Computed values

BiSnPt5 (I4/mmm, #139) by r2SCAN => bulk modulus 183 GPa
Nd3Si6N11 (P21/c, #14) by HSE06 (remark: 4f levels left out) => theoretical Eg 3.67 eV
Tb4Ba3O9 (R32, #155) by r2SCAN => mass per unit volume 7.15 g/cm3, signed distance to the hull of all other phases (positive above) 26 meV/atom
RhScO3 (R32, #155) by HSE06 => theoretical Eg 3.10 eV
monoclinic BaCO3 (P21/m) by r²SCAN+rVV10 => volume 15.3 Å^3/atom [experimental value: BaCO3 (Pnma): volume 15.23 Å³/atom (298 K, diffraction)]
K2PdSb2 (Cmcm) by r2SCAN => E_f -0.59 eV per atom
HgCa7O8 (Fm-3m, #225) by r2SCAN => shear elastic modulus 66 GPa, Young's modulus 167 GPa
TiAl2O5 (Pbam, #55) by r2SCAN => volume 11.5 Å^3/atom
Ti2GaAl4Ge (Cmmm), (010) surface by PBEsol => surface energy σ 1.71 J/m^2
ZrHf4C5 (I4/m, #87) by r2SCAN => mass per unit volume 11.40 g/cm3, signed distance to the hull of all other phases (positive above) 3 meV/atom, cohesive energy 7.99 eV per atom, total density of states (TDOS) at EF 0.12 per eV per atom
HfRu2Si (Fm-3m, #225), (100) slab by r2SCAN => surface energy σ 2.70 J/m^2
CuLaSe2 (P21/c, #14) by HSE06 => theoretical direct gap Eg^dir 1.72 eV, theoretical electronic band gap Eg with SOC included 1.65 eV
GaZr2 (P63/mmc, #194), (11-20) slab by r2SCAN => electron work function 4.02 eV
Zr3Si4Se (Pmmn, #59) by r2SCAN => shear elastic modulus 89 GPa, Young's modulus 215 GPa
Au3CuSc4 (Im-3m, #229), (110) slab by r2SCAN => surface energy σ 1.28 J/m^2
IrCoMg (Cmcm, #63) by PBEsol => net magnetic moment μ 0.00 μB/atom